Computed values

GGA-PBEsol run on La3BiS3 (C2/m) finished: ΔEf = -1.8 eV per atom
r²SCAN run on AlCu₂Ti₃ (P4/mmm, tetragonal) finished: electron-phonon resistivity at 300 K = 33 μΩ·cm
optB88-vdW run on V₃W₂ (Fmmm, orthorhombic) finished: computed bandgap energy = 0.0 eV
PET-OMAD-S (machine-learned potential) run on ZrTaTi2Si4 (Pm) finished: softest optical mode frequency at q = 0 (negative if unstable) = 125.2 cm-1
GGA-PBEsol run on TeZn (P6₄22, hexagonal) finished: average volume per atom = 25 Å3/atom [experiment: TeZn (F-43m): volume = 28.22 Å³/atom (diffraction)]
r²SCAN run on chalcopyrite ZnGeAs2 (I-42d), -2% uniaxial strain along [100] (remark: without LO-TO splitting) finished: highest-frequency Γ mode without LO–TO splitting = 274 cm-1 [experiment: unstrained ZnGeAs2 (I-42d): highest zone-centre phonon = 276 cm⁻¹ (room-temperature micro-Raman)]
HISS run on 3C-CSi (F4̄3m, cubic), +4.5% biaxial strain in the (111) plane finished: computed minimum direct energy gap = 5.932 eV [experiment: unstrained CSi (cubic, F-43m): smallest direct gap = 6.0 eV (300 K)]
GGA-PBEsol run on BrCaI₂K (P1, triclinic) finished: static dielectric constant κ = 6
MACE-MPA-0 (machine-learned potential) run on CsKPdGe2 (P-6m2) finished: softest optical mode frequency at q = 0 (negative if unstable) = -27.86 cm-1
GGA-PBEsol run on Al₅CuMoNb (Pmm2, orthorhombic) finished: softest optical mode frequency at q = 0 (negative if unstable) = 134.7 cm-1, electron-phonon interaction constant lambda = 0.167, electronic mean free path at T = 300 K = 8.552 nm
r²SCAN run on Al3PAsSb (Cm), at 1.5 GPa (remark: without LO-TO splitting) finished: highest-frequency Γ mode without LO–TO splitting = 429 cm-1
LDA run on B₃N₅Sc₂ (I4̄m2, tetragonal), at 2 GPa finished: average volume per atom = 8 Å3/atom
SevenNet-l3i5 (machine-learned potential) run on AgTe₂Y (Pmm2, orthorhombic) finished: average volume per atom = 29 Å3/atom
HSE06 run on BiO₃Sb (Pna2₁, orthorhombic), +3% uniaxial strain along [100] finished: computed bandgap energy = 3.4 eV
GGA-PBEsol run on Ni6In5Sn (R32) finished: computed bandgap energy = 0.0 eV
HSE06+D3 run on Mo₂Se₆W (Cm, monoclinic), at 1 GPa finished: computed bandgap energy = 1.4 eV
GGA-PBEsol run on As₂Cd₂KNa (P4mm, tetragonal) finished: softest optical mode frequency at q = 0 (negative if unstable) = 67.07 cm-1
LDA run on MoW2N6 (C222), at 1 GPa finished: computed bandgap energy = 0.7 eV
r²SCAN run on AlGeLa (P6/mmm, hexagonal), on the lattice of LaGaGe finished: near-Fermi-level density of states (DOS, window half-width ≈ 0.2 eV) = 0.284 states/eV per atom, direction-averaged Drude plasma frequency = 3.084 eV, Drude ħω_p (ab-plane component) = 3.229 eV, bare c-axis plasma frequency ωp,c = 2.773 eV, product of resistivity and electron mean free path, averaged over directions = 30.63 10⁻¹⁶ Ω m², basal-plane ρλ = 29.75 10⁻¹⁶ Ω m²
optB88-vdW run on NbRu₃ (I4/mmm, tetragonal) finished: near-Fermi-level density of states (DOS, window half-width ≈ 0.2 eV) = 1.101 states/eV per atom, average Fermi velocity = 4.386 10⁵ m/s
LDA run on AgCa₂GaTe₄ (I4̄2m, tetragonal) finished: average volume per atom = 35 Å3/atom
r²SCAN run on Pd₄Sc₃Y (P4/mmm, tetragonal) finished: near-Fermi-level density of states (DOS, window half-width ≈ 0.2 eV) = 0.609 states/eV per atom
r²SCAN+D3(BJ) run on Ga₄S₃Te (P3m1, trigonal), -0.75% biaxial strain in the (0001) plane (remark: without LO-TO splitting) finished: highest-frequency Γ mode without LO–TO splitting = 346 cm-1
LDA run on As₆Hf₄PbSn (I4̄2m, tetragonal) finished: ΔEf = -0.6 eV per atom
r²SCAN+D3(BJ) run on GeS₂Se₂Sn (C2/m, monoclinic) finished: average volume per atom = 23 Å3/atom
PET-MAD-S 1.6 (machine-learned potential) run on K2TeI6 (Fm-3m) finished: bulk modulus = 11 GPa
WC run on ScTaAu8 (P4/m) finished: ΔEf = -0.3 eV per atom
r²SCAN run on CsH₄N₂Rb (Pm, monoclinic), +1.5% biaxial strain in the (001) plane finished: computed minimum direct energy gap = 2.493 eV
HSE06 run on L12 MnZn₃ (Pm3̄m, cubic) (remark: not the ground state) finished: computed bandgap energy = 0.0 eV
vdW-DF-cx run on Hf₂NZn (P6₃/mmc, hexagonal) finished: near-Fermi-level density of states (DOS, window half-width ≈ 0.2 eV) = 0.395 states/eV per atom
PET-OMAD-S (machine-learned potential) run on SiSrY (I4/mmm, tetragonal) finished: softest optical mode frequency at q = 0 (negative if unstable) = 63.73 cm-1
GGA-PBEsol run on KTaO3 (R-3) finished: energy relative to the Pm3̄m phase = 42.29 meV atom⁻¹